crystal, symmetry, measured, functional, shear modulus of a randomly oriented polycrystal [GPa], polycrystalline Young's modulus E [GPa], orientation-averaged Poisson's ratio, elastic stiffness c11 [GPa], elastic stiffness c12 [GPa], elastic stiffness c13 [GPa]
chalcopyrite ZnSiP2, I-42d, -, GGA-PBE, 53.9, 133, 0.237, 135, 56.3, 61.1
CeS, Fm-3m, -, r2SCAN+rVV10, 46.2, 116, 0.252, 208, 12.5, 12.5
Na3Li(SO4)2·6H2O, R3c, -, r2SCAN+rVV10, 16.7, 43.5, 0.303, 60.6, 25.4, 24.0
half-Heusler HfNiSn, -, "shear modulus = 65.9 GPa (half-Heusler, isotropic polycrystal, printed as c44, RUS), Young's modulus = 161.1 GPa (half-Heusler, polycrystal, hot-pressed, RUS), Poisson's ratio = 0.223 (half-Heusler, polycrystal, RUS)", rVV10, 74.0, 185, 0.252, 230, 71.5, 71.5
B2 MgAg, Pm-3m, "C11 = 84 GPa (B2, single crystal, 298 K), C12 = 57.65 GPa (beta', single crystal, 200 K)", HSE06+D3, 37.1, 96.3, 0.296, 100, 67.8, 67.8
Cr, Im-3m, "shear modulus = 115 GPa (bcc, polycrystal), Young's modulus = 279 GPa (293 K), Poisson's ratio = 0.21 (polycrystal, 295 K), C11 = 350 GPa (bcc, single crystal, 298 K), C12 = 67.8 GPa (single crystal, 300 K)", OFR2, 137, 317, 0.162, 414, 27.3, 27.3
CeVO4, I41/amd, -, BLYP, 38.5, 101, 0.309, 160, 17.4, 56.1
jadarite NaLiHSiB3O8, -, -, r2SCAN+D4, 38.3, 94.4, 0.234, 128, 29.5, 11.7
NaCl-type NaBr, -, "shear modulus = 11.6 GPa, Young's modulus = 29 GPa, Poisson's ratio = 0.26 (cubic, polycrystal, 293 K), C11 = 40 GPa (cubic, single crystal, 298 K), C12 = 10.13 GPa (NaCl type, single crystal, 298 K, adiabatic)", r2SCAN+D4, 14.0, 35.1, 0.248, 50.0, 9.8, 9.8
alpha-BeO, -, "shear modulus = 159 GPa (298 K, polycrystal average from single-crystal values), Young's modulus = 345 GPa (ceramic, 99.5% pure), Poisson's ratio = 0.201 (isotropic average of measured elastic constants), C11 = 460 GPa (from X-ray data), C12 = 126.5 GPa (wurtzite, single crystal, 298 K, adiabatic), C13 = 88.48 GPa (wurtzite, single crystal, 298 K, adiabatic)", vdW-DF3-opt2, 158, 382, 0.206, 442, 121, 84.6
grossular (Ca3Al2Si3O12), -, "shear modulus = 107 GPa (grossular garnet), Poisson's ratio = 0.24 (grossular), C11 = 321.7 GPa (grossular, garnet, single crystal, 298 K, 99 mol% grossular), C12 = 92.2 GPa (grossular garnet, single crystal, 300 K)", HSE06 hybrid DFT, 107, 264, 0.237, 318, 92.3, 92.3
rocksalt HfC, Fm-3m, "shear modulus = 186 GPa (average shear modulus), Young's modulus = 424 GPa (rock salt), Poisson's ratio = 0.17 (298 K), C11 = 500 GPa, C12 = 114 GPa (B1 NaCl, 298 K)", BLYP, 170, 406, 0.193, 451, 105, 105
PbAlO(BO3), Pnma, -, HSE06 hybrid DFT, 52.2, 130, 0.240, 83.7, 36.0, 77.7
Ni3P, I-4, -, PBE+D3, 65.8, 179, 0.360, 281, 187, 171
magnesite (MgCO3), R-3c, "shear modulus = 68 GPa (magnesite), Young's modulus = 169.7 GPa (magnesite), Poisson's ratio = 0.247 (magnesite), C11 = 259 GPa (magnesite, 298 K), C12 = 76 GPa (Brillouin scattering), C13 = 58.8 GPa (magnesite, 298 K)", RPBE, 55.7, 139, 0.247, 213, 64.1, 42.9
CaSnO3, Pnma, "shear modulus = 88 GPa (powder, ultrasonic interferometry)", BLYP, 73.8, 187, 0.265, 251, 80.4, 89.8